Simulation summary

Crystal, Space group, Case, Method, Remark, Result, experimental value
strontium zirconium oxide, Pm3̄m, at the lattice parameters of SrTiO₃, AM05, -, hole mass (harmonic mean over directions) 0.559 m_e, -
MnFe₃, C2/m, -, PET-OMat-S (machine-learned potential), doubtful, shear modulus (Hill average) 74.23 GPa; Young's modulus (Hill average) 110.0 GPa; Poisson's ratio (Hill average) -0.259; longitudinal speed of sound in a polycrystal 3.772 km/s; transverse speed of sound in a polycrystal 2.929 km/s; elastic Debye temperature 422.7 K, -
ordered In₀.₅Ga₀.₂₅Al₀.₂₅P, I4̄, -, PBEsol, -, hole mass (harmonic mean over directions) 0.217 m_e, -
ordered Ge₀.₄Si₀.₆, R3m, "+3% biaxial strain in (0001), no Poisson relaxation", GFN1-xTB (tight binding), -, "hole mass (harmonic mean over directions) 0.269 m_e; energy relative to the unstrained cell 21.57 meV/atom; mean in-plane stress, positive in tension 4.539 GPa", -
MgFe₃Se₄, P4̄m2, spins antiparallel between neighbouring (110) planes, rev-vdW-DF2, -, density of states within about 0.4 eV of the Fermi level 0.664 states/eV per atom; largest spin moment on one atom 2.817 μB; energy relative to the ferromagnetic start -109.1 meV per Fe atom, -
ScAlN2, P3m1, -, PBE, -, computed band gap 2.91 eV, -
TiVW₂N₂, C222₁, -, MS2, -, density of states within about 0.4 eV of the Fermi level 0.424 states/eV per atom, -
Hf2SnTe6, P-3m1, -, PBE+D3(BJ), -, volume 29.7 Å³ per atom, -
LiAgGa2S4, I-42m, +2.4% biaxial strain in the (001) plane, PBEsol, doubtful, hole mass (harmonic mean over directions) 0.588 m_e; energy relative to the unstrained cell 5.646 meV/atom, -
RhIrAl₂, P4/mmm, -, r2SCAN+rVV10, doubtful: it includes the strain energy of another functional's geometry, formation energy -1.11 eV per atom, -
CsInHf₂O₆, P4/mmm, pressurized to 9 GPa, PBE, -, lattice constant a 4.092 Å; lattice constant c 8.071 Å; density 8.610 g/cm³; mean distance to the nearest neighbour 2.177 Å; shortest distance from O to its first shell of neighbours 1.967 Å; longest distance from O to its first shell of neighbours 2.068 Å, -
defect chalcopyrite cadmium gallium telluride, I4̄, -, r2SCAN, -, mean electronic relative permittivity 8.709; long-wavelength refractive index (mean over directions) 2.951, refractive index = 3 (spectroscopic ellipsometry)
InAgO, P4̄2m, -, PBE, -, density of states within about 0.4 eV of the Fermi level 0.210 states/eV per atom, -
RuAl5Cu, P-6m2, -, SevenNet-l3i5 (machine-learned potential), -, elastic constant C44 30.06 GPa; Poisson's ratio (Hill average) 0.376; longitudinal speed of sound in a polycrystal 5.849 km/s; transverse speed of sound in a polycrystal 2.608 km/s; elastic Debye temperature 355.5 K, -
WMoTe4, Cm, at 1 GPa, PBE+D3(BJ), without LO-TO splitting, highest zone-center phonon frequency 279 cm⁻¹, -
titanium(II) bromide, -, "atomically thin sheet, uniaxial Δa/a0 = +2.4% at fixed transverse dimensions, with a the shortest lattice vector", PBEsol, -, "energy relative to the unstrained cell 4.133 meV/atom; uniaxial stress, positive in tension 1.673 N/m", -